DFT results

At the OFR2 level, Ru2 Si2 U1 (space group No. 139) (remark: not the ground state) shows a near-Fermi-level density of states (DOS, window half-width ≈ 0.2 eV) of 0.686 states/eV per atom, a spin polarization near E_F of 29.84 % and a maximum local spin moment of 2.057 Bohr magnetons. Experiment gives Ru2 Si2 U1 (I4/mmm) an ordered moment of 0.03 μB (for U, low temperature ordered moment).
At the SevenNet-0 (machine-learned potential) level, Cs2CoH4 (space group I4/mmm) shows a minimum optical phonon frequency ω_min at the Γ point (imaginary modes negative) of -443.4 cm^-1.
According to AM05, Pb3 S2 Te3 Zn2 (space group No. 44) has a computed minimum direct band gap of 0.574 eV.
At the AM05 level, Sc3RhCu2Al3 (space group P-62m) shows a volume of 17 Å³ per atom.
At the DFT-PBEsol level, potassium hexafluoroantimonate (space group No. 225) (uniaxially strained by +1.5% along [001], zero transverse strain) shows an average electron effective mass of 1.12 m_e.
According to r2SCAN+D3(BJ), C6H4S4 (space group No. 14) (at p = 4.5 GPa) has a volume of 11 Å³ per atom. Experiment gives C6H4S4 (P21/c) at ambient pressure a volume of 13.96 Å³/atom (150 K, diffraction).
At the DFT-r2SCAN level, B4 Ru1 U1 (space group No. 65) (+3% uniaxial strain parallel to [001]) shows an a of 7.252 Å, a cell parameter along the b axis of 9.292 Å, a cell parameter along the c axis of 3.622 Å, a density of 10.40 g/cc, a mean distance to the closest neighbouring atom of 1.976 Å and a shortest center-to-vertex distance in the U coordination polyhedron of 2.646 Å.
At the DFT-PBEsol level, Hg1 Mg2 S5 Zn2 (space group No. 119) shows a volume of 22 Å³ per atom.